Computed values

| Compound | Symmetry | System | Method | Remark | Result | experiment |
|---|---|---|---|---|---|---|
| Be3N2 | P63/mmc | +1.5% biaxial strain in the (0001) plane | DD-r2SCANH | - | computed smallest direct gap 6.911 eV | Be3N2 (Ia-3): band gap = 3.8 eV (film, ellipsometry) |
| GaVO<sub>4</sub> (gallium vanadate) | Pnc2 | - | HSE06 hybrid DFT | - | computed smallest direct gap 3.437 eV | - |
| C8H6BrN3O2 | P-1 | - | r2SCAN+rVV10 | doubtful: the cell isn't fully relaxed | computed smallest direct gap 3.167 eV | - |
| C4H10N2O4 | P212121 | -0.5% biaxial strain in the (001) plane | DD-RSH-CAM | - | computed smallest direct gap 9.771 eV | unstrained C4H10N2O4 (P212121): optical gap = 5.1 eV (single crystal, UV-vis absorbance and diffuse reflectance edge) |
| LiNbRhTl | F-43m | - | r2SCAN meta-GGA | - | computed smallest direct gap 1.114 eV | - |
| orthorhombic AgCNS | Pnnm | - | HSE06 hybrid DFT | - | computed smallest direct gap 3.592 eV | - |
| YLuC<sub>3</sub>N<sub>6</sub> | R3 | - | DD-RSH-CAM | - | computed smallest direct gap 6.231 eV; median of the optical transition energies 9.734 eV | - |
| BaAgBi | P6<sub>3</sub>/mmc | -1.5% biaxial strain in the (11-20) plane | PBE0 | doubtful: the k-points may have missed a band edge, or a crossing of bands | computed smallest direct gap 0.505 eV | - |
| Rb6O2ClBr | Cmmm | - | WC | - | computed smallest direct gap 0.709 eV | - |
| Hg2SnGeP4 | I-4 | - | HSE06 hybrid DFT | - | computed smallest direct gap 0.644 eV; hole effective mass (harmonic mean over directions) 0.113 m0 | - |
| ZrMo<sub>2</sub>O<sub>8</sub> (zirconium molybdate) | C2/m | -1.6% uniaxial strain along [001] | RS-DDH | - | computed smallest direct gap 4.947 eV | - |
| ZrPtS<sub>4</sub> | P2/m | +0.5% uniaxial strain along [001] | evGW0@r2SCAN | - | computed smallest direct gap 1.955 eV | - |
| Ba<sub>4</sub>MgO<sub>5</sub> | I4/m | - | HSE06 hybrid DFT | - | computed smallest direct gap 3.674 eV; hole effective mass (harmonic mean over directions) 0.949 m0 | - |
| PtS | P42/m | -1% biaxial strain in the (100) plane | CAM-B3LYP | - | computed smallest direct gap 4.242 eV | unstrained PtS (P42/mmc): optical gap = 0.8 eV (298 K) |
| Si<sub>3</sub>H<sub>12</sub>AlN | R3m | - | HSE06 hybrid DFT | - | computed smallest direct gap 5.561 eV | - |
| tetragonal CHN | I4mm | at 1 GPa | HSE06+D3 | - | computed smallest direct gap 8.465 eV; hole effective mass (harmonic mean over directions) 2.451 m0 | - |